Calculations on PdPtSi4 (space group P4/mmm, No. 123) (at 15 GPa) with r2SCAN meta-GGA yield a lowest optical phonon at the zone centre (negative if imaginary) of 83.48 cm⁻¹.
With SevenNet-l3i5+D3(BJ) (machine-learned potential), we obtain for Ba2CaB2S6 (space group C2/m) a bulk modulus of 43 GPa.
With SCAN+rVV10, we obtain for β-V2O5 (space group P21/m) (-1.2% biaxial strain in the (001) plane) an energy relative to the unstrained cell of 2.630 meV/atom and a mean in-plane stress, positive in tension of -3.737 GPa.
With r2SCAN meta-GGA, we obtain for wurtzite InN (space group P63mc) (+1.5% shear strain between [1-100] and [0001]) a mean distance to the nearest neighbour of 2.162 Å, a shortest distance from In to its first shell of neighbours of 2.162 Å and a longest distance from In to its first shell of neighbours of 2.173 Å.
Calculations on monoclinic BaBiO3 (space group C2/m, No. 12) (-2% biaxial strain in the (001) plane) with SevenNet-l3i5 (machine-learned potential) yield a lowest optical phonon at the zone centre (negative if imaginary) of 62.56 cm⁻¹.
With r2SCAN+SOC, we obtain for CN2NbZr2 (space group I4mm, No. 107) a volume of 11.9 Å³ per atom.
Calculations on InRu3Sc2 (space group Cmmm, No. 65) with DFT (PBEsol) yield a volume of 16.0 Å³ per atom.
Calculations on AlAu3Ga2O6 (space group C2/m, No. 12) with r2SCAN meta-GGA yield a volume of 11.8 Å³ per atom.
Calculations on CaVNiAs2 (space group I-4m2) with MACE-MPA-0 (machine-learned potential) (remark: without LO-TO splitting) yield a highest zone-center phonon frequency of 245 cm⁻¹.
With SevenNet-0 (machine-learned potential), we obtain for GeNa2SeTe (space group P2_1/m, No. 11) a lowest optical phonon at the zone centre (negative if imaginary) of -26.82 cm⁻¹.
Calculations on NiCu4 (space group I4/m) (+1.2% biaxial strain in the (001) plane) with AM05 yield a volume of 11.2 Å³ per atom.
Calculations on ordered Ge0.5Si0.5C (space group P-6m2, No. 187) (+0.5% uniaxial strain along [1-100]) with HSE06+D3(BJ) yield a theoretical band gap of 2.27 eV.
With DFT (PBEsol), we obtain for PtSiZn2 (space group P6_3/mmc, No. 194) a lowest optical phonon at the zone centre (negative if imaginary) of 47.55 cm⁻¹, a resistivity from phonons at 300 K (in the basal plane) of 15.58 μΩ cm, a resistivity from phonons at 300 K (along c) of 50.90 μΩ cm, an electron-phonon coupling constant λ of 0.424 and an electrons' mean free path at 300 K of 10.08 nm.
Calculations on GaPt2Ti3 (space group P4/mmm, No. 123) with PET-OMat-S (machine-learned potential) (remark: without LO-TO splitting) yield a highest zone-center phonon frequency of 277 cm⁻¹.
With DFT-LDA, we obtain for Nb3Co4Zn (space group R-3m) a net magnetic moment of 0.20 μB per atom.
Calculations on Ba2CaO8V2 (space group R-3m, No. 166) with HSE06 hybrid DFT yield a formation energy of -2.92 eV per atom.
Calculations on AlB3N4 (space group P-4m2, No. 115) (+1.2% biaxial strain in the (001) plane) with r2SCAN meta-GGA yield an energy relative to the unstrained cell of 3.987 meV/atom and a mean in-plane stress, positive in tension of 8.069 GPa.
Measurements on CO2 (alpha-CO2 (cubic), Pa-3) find a highest zone-centre phonon of 2344 cm⁻¹ (film, 65 K, infrared transmission spectroscopy). Calculations on CO2 (space group Pnma, No. 62) with HSE06+D3 (remark: without LO-TO splitting) yield a highest zone-center phonon frequency of 2479 cm⁻¹.
Experiment gives AgInSe2 (I-42d) a transverse speed of sound of 1.51 km/s (by ultrasonic resonance interference, on a polycrystal). Experiment gives AgInSe2 (chalcopyrite, I-42d) a Debye temperature of 138 K (single crystal). Experiment gives AgInSe2 (tetragonal chalcopyrite, I-42d) a longitudinal speed of sound of 3.296 km/s (ceramic, ultrasonic resonance interference). Calculations on AgInSe2 (space group P3m1, No. 156) with DFT (PBEsol) yield an elastic constant C33 of 74.14 GPa, an elastic constant C44 of 8.48 GPa, a Poisson's ratio (Hill average) of 0.408, a longitudinal speed of sound in a polycrystal of 3.340 km/s, a transverse speed of sound in a polycrystal of 1.319 km/s and an elastic Debye temperature of 147.3 K.
With CHGNet 0.3.0 (machine-learned potential), we obtain for Ca2IN (space group P6_3/mmc, No. 194) (+2% biaxial strain in the (10-10) plane) a volume of 24.0 Å³ per atom.
With optB88-vdW, we obtain for S2Se2VW (space group Cm, No. 8) (on the lattice of MoWS2Se2) a density of states within about 0.2 eV of the Fermi level of 0.538 states/eV per atom.
With DFT (PBEsol), we obtain for Sr2IrH5 (space group I4mm) (remark: without LO-TO splitting) a highest zone-center phonon frequency of 1945 cm⁻¹.
With r2SCAN meta-GGA, we obtain for ordered Hg0.2Mg0.8S0.2Se0.8 (space group R3m, No. 160) (remark: without LO-TO splitting) a highest zone-center phonon frequency of 368 cm⁻¹.
With DD-RSH-CAM, we obtain for Li2Se5Sr2Th (space group C2/m, No. 12) a theoretical band gap of 2.43 eV.
With r2SCAN+SOC, we obtain for HfN3Y2 (space group P-3m1, No. 164) a density of states within about 0.2 eV of the Fermi level of 0.177 states/eV per atom.
Calculations on AsBa4BiO (space group I4mm, No. 107) with r2SCAN+rVV10 yield a volume of 35.1 Å³ per atom.
Calculations on MgS3Sn2 (space group I4/mmm, No. 139) with DFT (PBEsol) yield a lowest optical phonon at the zone centre (negative if imaginary) of 35.21 cm⁻¹.
With DFT (PBEsol), we obtain for ordered Cd0.2Zn0.8S0.2Se0.8 (space group Imm2, No. 44) a theoretical smallest direct gap of 1.072 eV.
With r2SCAN meta-GGA, we obtain for Cu5Ir4Pd (space group P2/m, No. 10) a volume of 13.1 Å³ per atom.
Calculations on ReRh2 (space group Cmcm) (-2% biaxial strain in the (010) plane) with DFT (PBEsol) yield a lowest optical phonon at the zone centre (negative if imaginary) of 101.5 cm⁻¹.
With HISS, we obtain for Be2F5Rb (space group C2, No. 5) (+6.75% shear strain between [001] and [010]) a theoretical smallest direct gap of 10.50 eV, an energy relative to the unstrained cell of 2.303 meV/atom and a shear stress of 0.741 GPa.
Calculations on F2O6P2Zr (space group P-3m1, No. 164) (+1% biaxial strain in the (0001) plane) with SevenNet-0+D3(BJ) (machine-learned potential) (remark: without LO-TO splitting) yield a highest zone-center phonon frequency of 1075 cm⁻¹.